DFT results

Formula	Space group	System	Method	Volume [Å³ per atom]	measured
zinc-blende GaP	F-43m	-	MACE-MPA-0 (machine-learned potential)	20.9	volume 20.24 Å³/atom (diffraction)
InSc$_{2}$N$_{3}$	P3m1, trigonal	-	PET-OMAD-S (machine-learned potential)	14.6	-
half-Heusler TiPtGe	F-43m	-	LDA	16.9	-
zinc-blende ZnSe	F-43m	-	optB88-vdW	24.1	volume 22.55 Å³/atom (diffraction)
wurtzite MgSe	-	pressure: 4.5 GPa	PET-OMat-S (machine-learned potential)	24.8	-
zinc-blende GaSb	F$\bar{4}$3m, cubic	-	PBEsol	28.6	-
zinc-blende GaAs	F$\bar{4}$3m, cubic	+2.4% [110] uniaxial strain	r²SCAN	23.1	unstrained GaAs (F-43m): volume 22.59 Å³/atom (diffraction)
NbMo5Pt2	P-4m2	-	r²SCAN	15.8	-
marcasite-type FeSe2	Pnnm	-2% uniaxial strain along [001]	LDA	15.4	unstrained FeSe2 (Pnnm): volume 16.52 Å³/atom (198 K, diffraction)
HgTe	F$\bar{4}$3m, cubic	-	Stillinger-Weber (force field)	33.7	volume 33.70 Å³/atom (diffraction)
LiAlSi	F$\bar{4}$3m, cubic	-	LAK	17.3	volume 17.38 Å³/atom (diffraction)
B1 LiF	-	(111) plane strained biaxially by -2%	PET-MAD-S 1.6 (machine-learned potential)	7.8	unstrained LiF (Fm-3m): volume 8.17 Å³/atom (diffraction)